K4Na2Pd(HIO6)2·8H2O (P-1): calculated and measured properties

Volume: calculated: DFT (r2SCAN) 10.77 Å³/atom | lab: 10.75 Å³/atom (diffraction)